According to GAM, TaLaCa2O6 (R-3) has an enthalpy of formation of -2.71 eV per atom.

At the HSE06 level, Nb2GaP (R-3m) (on the lattice of Zr2GaP) shows a lowest optical phonon frequency at Γ (imaginary shown as negative) of 125.1 cm-1.

According to rVV10, YHBr2 (P6_3/mmc) has an enthalpy of formation of -1.76 eV per atom.

According to r2SCAN, CuNb2Ge (P4/mmm) (remark: without LO-TO splitting) has a highest Γ-point phonon frequency of 273 cm-1.

According to PBEsol, AlCu (P2/m) has an electronic DOS in a window of about ±0.2 eV centered on the Fermi energy of 0.325 states/eV per atom, a direction-averaged Drude plasma frequency of 6.979 eV and a ρ0λ averaged over transport directions of 9.729 10⁻¹⁶ Ω m².

At the HISS level, Cs2NaLiSe2 (P-4m2) (remark: doubtful: it includes the strain energy of another functional's geometry) shows an energy relative to the composition-weighted average of CsNaSe and CsLiSe in their P4/nmm forms of 21.91 meV per atom.

At the r2SCAN level, Sc2C (P-3m1) (+1% biaxial strain in the (0001) plane, other dimensions held) shows an electronic DOS in a window of about ±0.2 eV centered on the Fermi energy of 0.812 states/eV per atom, an average Fermi velocity of 2.179 10⁵ m/s, an elastic strain energy of 2.889 meV per atom and an average in-plane stress (tensile positive) of 2.464 GPa.

According to r2SCAN, Fe2Ga (I4/mcm) has a lowest optical phonon frequency at Γ (imaginary shown as negative) of 60.11 cm-1.

At the PBEsol level, InCd2Pt (P4/mmm) shows a computed VBM–CBM gap of 0.00 eV.

According to r2SCAN, Ba2Sr2Ti2Te7Se (P1) has a directional harmonic mean hole mass ⟨1/mh*⟩⁻¹ of 0.842 m₀ and a Γ-point frequency of the computational cell's topmost phonon branch of 337.0 cm-1.

According to PBEsol, Cd2HgZnTe4 (Pmm2) has an electron effective mass m* of 0.03 m₀.

According to HSEsol+SOC, ZrVB4 (P6/mmm) has an electronic DOS in a window of about ±0.2 eV centered on the Fermi energy of 0.250 states/eV per atom.

According to r2SCAN+SOC, ordered In0.5Ga0.5Se (P2_1/m) has a mean atomic volume of 31.2 Å³ per atom.

As measured, unstrained RhLaAs (I41md) has a volume of 21.84 Å³/atom (diffraction). According to PBEsol, RhLaAs (I4_1md) (-2.25% biaxial strain in the (001) plane) has a mean atomic volume of 21.0 Å³ per atom.

At the r2SCAN level, MnPt8 (I4/mmm) (+2.25% shear strain between [100] and [001]) shows an average nearest-neighbor distance ⟨dNN⟩ of 2.732 angstrom, a minimum first-shell coordination distance d_min of Pt of 2.723 angstrom and a maximum first-shell bond length around platinum of 2.854 angstrom.

According to rSCAN, MoCu2 (I4/mmm) has an electronic DOS in a window of about ±0.2 eV centered on the Fermi energy of 0.592 states/eV per atom and an average Fermi velocity of 5.558 10⁵ m/s.